Calculated properties

1. monoclinic barium bismuthate (C2/m, #12), W incorporated on the Bi sublattice (site 2 of 2), 1 in 6: PET-OMAD-S (machine-learned potential) energy of substitution -5.32 eV
2. zinc-blende ZnS (F4̄3m, #216), B incorporated on the Zn sublattice, 1 in 27: HSE06 calculated largest gap near EF 2.866 eV, total magnetic moment per cell 1 Bohr magnetons, largest atomic spin magnetic moment 0.086 Bohr magnetons; vs experimental value: undoped ZnS (zinc blende, F-43m): band gap = 3.7 eV
3. Hf₅S₆Se₄ (C2/m, #12), I incorporated on the Se sublattice (site 1 of 2), 1 in 12: r2SCAN+D3(BJ)-ATM+SOC (remark: doubtful: it includes the strain energy of another functional's geometry) energy of substitution 0.56 eV
4. Sc4RhPd2In (R-3m): r2SCAN cell parameter a 4.730 Å, lattice parameter c 23.12 Å
5. AuCuF₆ (R3̄, #148), Zn incorporated on the Au sublattice, 1 in 4: LDA (remark: doubtful: a missing or small moment may come from starting with too little spin, or none) total magnetic moment per cell 0.000 Bohr magnetons, largest atomic spin magnetic moment 0.000 Bohr magnetons
6. NiAl₅ (P4/mmm, #123): r2SCAN D(E) averaged from about 0.2 eV below to about 0.2 eV above EF 0.359 states/eV per atom
7. In₂Sn₅ (Immm, #71), (100) surface, 8.4 Å film: PBEsol (remark: doubtful: the cell's symmetry or starting geometry may have kept it from a lower structure) γ_surf 0.45 J m⁻²
8. CaTiF₆ (calcium hexafluorotitanate) (Fm3̄m, #225): r2SCAN V/N 17.5 A^3/atom; vs experimental value: CaTiF6 (R-3m): volume = 16.99 Å³/atom (diffraction)
9. BaCoSi₂ (Pmmn, #59), (100) surface, 7.7 Å film: HSE06 calculated band gap 0.00 eV
10. ReAl₁₂ (Im3̄, #204), (001) surface, 11.2 Å film: PBEsol γ_surf 1.39 J m⁻²
11. rhombohedral perovskite lanthanum gallate, Br incorporated on the O sublattice, 1 in 18: PBEsol energy of substitution 5.92 eV
12. Ag₃AsS₄ (silver thioarsenate) (I4̄2m, #121): PBEsol V/N 21.9 A^3/atom; vs experimental value: Ag3AsS4 (Pmn21): volume = 22.33 Å³/atom (diffraction)